Calculated properties

Crystal; Symmetry; System; observed; Theory; Remark; Cell volume per atom [Å³ per atom]
Zn2SnTe2Se2; P2; -; -; PBEsol; -; 27.9
AlB2N3; Imm2, orthorhombic; at 4 GPa; -; r2SCAN; -; 7.2
Cu2TlBSe4; I-4, tetragonal; -; -; WC; -; 20.7
PbCd3Se2S2; C2, monoclinic; -; -; r2SCAN; -; 28.9
Zr3CN; R32, rhombohedral; -; -; PBEsol; -; 14.6
B4 magnesium selenide; -; +1% biaxial strain parallel to (0001); -; PBEsol+D3(BJ); -; 25.5
ordered Rb0.5Na0.5ZnSb; P-3m1, trigonal; -; -; PBEsol; -; 28.6
RbKHgTe; I-4m2, tetragonal; -; -; PBEsol; -; 36.1
SrPd2Pt2Ag; Imm2, orthorhombic; -; -; SevenNet-0 (machine-learned potential); -; 19.0
K2Na2ZrS3Se; Cm, monoclinic; -; -; PBEsol; -; 34.7
NaLiSrSiO4; I-4, tetragonal; -; -; CHGNet 0.3.0+D3(BJ) (machine-learned potential); -; 11.9
SiC; P3m1; -; SiC (R3m): volume 10.35 Å³/atom (diffraction); PET-OMAD-S (machine-learned potential); -; 10.3
CuBC4N4 (copper(I) tetracyanoborate); P-43m, cubic; -; -; HSE06; -; 16.1
Sc6Sn2N; P-3m1, trigonal; -; -; r2SCAN; -; 20.1
RuIr5; Cmmm, orthorhombic; +2% biaxial strain parallel to (001); -; SevenNet-l3i5 (machine-learned potential); -; 14.6
In2Ga3P3Sb2; R3m; -; -; PBEsol+D3(BJ); -; 24.7
ZrNb2Te6; P-31m, trigonal; -; -; rVV10; -; 28.8
Zr4Nb4AlGa3; Amm2; -; -; r2SCAN; -; 19.0
Ga2BP3; Cmc21, orthorhombic; -; -; MS0; -; 16.9
SrCO3 (strontium carbonate); R3m, rhombohedral; uniaxially strained by +1% along [1-100]; unstrained SrCO3 (Pnma): volume 12.76 Å³/atom (diffraction); HSE06; -; 13.2
HfTiZrNi4Sb4; I-4, tetragonal; -; -; r2SCAN; -; 19.4
C15 MgZn2; Fd-3m; -; MgZn2 (P63/mmc): volume 16.23 Å³/atom (diffraction); MACE-MPA-0 (machine-learned potential); -; 16.6
MnInAl; P42/mmc, tetragonal; -; -; r2SCAN; "not the ground state; doubtful"; 19.7
Ag2CdSiS4; Pmn21; -0.8% biaxial strain in the (010) plane; -; HSE06; -; 22.3